First-principles data

## tetragonal O4Sn2Ti (space group P42/mbc, #135), uniaxial [110] strain of +1.5%
DD-RSH-CAM results
calculated minimum vertical band gap: 2.390 eV
measured: unstrained O4Sn2Ti (P42/mbc): band gap 1.5 eV (powder, surface photovoltage spectroscopy)

## monoclinic HgMgS2 (space group P21/m, #11)
hybrid DFT (HSE06) results
calculated bandgap: 2.22 eV

## Pb5HgO6 (space group C2/m)
hybrid DFT (HSE06) results
calculated bandgap: 1.25 eV

## rhombohedral BiLaLuP (space group R3m, #160)
DFT (PBEsol) results
DOS near EF (about ±0.2 eV): 0.255 states/eV per atom
mean Fermi velocity ⟨vF⟩: 5.401 10⁵ m/s

## pyrite IrO2
rSCAN results
cell volume per atom: 9.8 Å3/atom
measured: IrO2 (P42/mnm): volume 10.68 Å³/atom (diffraction)

## orthorhombic SSb3Y4 (space group Pmm2, #25), (100) plane strained biaxially by +0.5%
DFT (PBEsol) results
DOS near EF (about ±0.2 eV): 0.363 states/eV per atom
total energy per atom referenced to zero strain: 0.501 meV per atom
mean in-plane stress σ∥ (positive = tensile): 0.617 GPa

## orthorhombic AuCu2Ni3Sn2 (space group Amm2, #38), uniaxial [001] strain of +2%
SevenNet-l3i5 (machine-learned potential) results
cell volume per atom: 14.6 Å3/atom

## monoclinic Al4CoNb2 (space group Cm, #8), ferromagnetic (110) sheets with alternating magnetization
HSEsol results
DOS near EF (about ±0.4 eV): 0.216 states/eV per atom
largest local spin magnetic moment μ_spin: 1.850 μ_B

## A15 V3Ge (space group Pm-3n), +3.38% shear strain between [001] and [110]
HSE12 results
DOS near EF (about ±0.2 eV): 0.694 states/eV per atom
total energy per atom referenced to zero strain: 1.773 meV per atom
τ: 1.799 GPa

## monoclinic Ge2Mn5 (space group C2/c, #15)
BLYP results
remark: doubtful: it includes the strain energy of another functional's geometry
enthalpy of formation: 0.19 eV atom⁻¹

## In3Al2As5 (space group C2/m), on the lattice of In3Al2P5
DFT (PBEsol) results
DOS near EF (about ±0.2 eV): 0.413 states/eV per atom

## orthorhombic Al2InN6Sc3 (space group Amm2, #38), uniaxial [010] strain of +2.4%
B1WC results
calculated minimum vertical band gap: 1.859 eV

## monoclinic C12H12Te4 (space group C2/m, #12), 4.5 GPa
HSE06+D3 results
a: 13.52 angstrom
unit cell dimension b: 6.944 angstrom
unit cell dimension c: 6.655 angstrom
density ρ: 3.575 g/cm³
average distance from each atom to its closest neighbor: 1.268 angstrom

## tetragonal La2O2Y (space group I4/mmm, #139), uniaxial [100] strain of +2.4%
hybrid DFT (HSE06) results
calculated bandgap: 0.00 eV

## MnCo3Ga2 (space group P-3m1)
DFT (r2SCAN) results
a: 4.027 angstrom
unit cell dimension c: 9.896 angstrom
density ρ: 8.870 g/cm³
average distance from each atom to its closest neighbor: 2.433 angstrom
minimum distance from Mn to its nearest neighbors: 2.452 angstrom
d_max from Mn to its first coordination shell: 2.526 angstrom

## trigonal GaInP2 (space group P3m1, #156)
DFT (PBEsol) results
cell volume per atom: 22.7 Å3/atom

## CuF3 (space group C2/m)
DFT (r2SCAN) results
largest local spin magnetic moment μ_spin: 1.153 μ_B

## rhombohedral AlIn3N5Y (space group R3m, #160)
SevenNet-0 (machine-learned potential) results
cell volume per atom: 15.6 Å3/atom

## tetragonal NiO6Ta2 (space group P-421m, #113)
PBEsol+DMFT results
calculated bandgap: 2.88 eV

## orthorhombic Ge3S5Sn2 (space group Immm, #71)
hybrid DFT (HSE06) results
remark: doubtful: it includes the strain energy of another functional's geometry
enthalpy of formation: -0.17 eV atom⁻¹

## orthorhombic CuNiPdSn (space group Pmmm, #47)
DFT (r2SCAN) results
remark: without LO-TO splitting
highest-frequency Γ mode without LO–TO splitting: 226 cm-1

## cubic Br6K2Te, uniaxial [001] strain of -1%
DFT (r2SCAN) results
conduction-band effective mass: 0.39 m_e

## cubic O4Pt3 (space group Pm-3n, #223), uniaxial [001] strain of -1.5%
DFT (r2SCAN) results
density ρ: 12.29 g/cm³
average distance from each atom to its closest neighbor: 1.978 angstrom
minimum distance from O to its nearest neighbors: 1.977 angstrom
d_max from O to its first coordination shell: 1.983 angstrom
⟨ε⊥⟩: 0.531 %
measured: unstrained O4Pt3 (cubic): density 12.3 g/cm³

## CsNa2AsO4 (space group I-42m)
HSE06+BSE results
Eb (lowest direct exciton): 1.105 eV
spectral position of the lowest-energy bright exciton: 4.071 eV
refractive index at λ = 589 nm from the Bethe–Salpeter equation: 1.765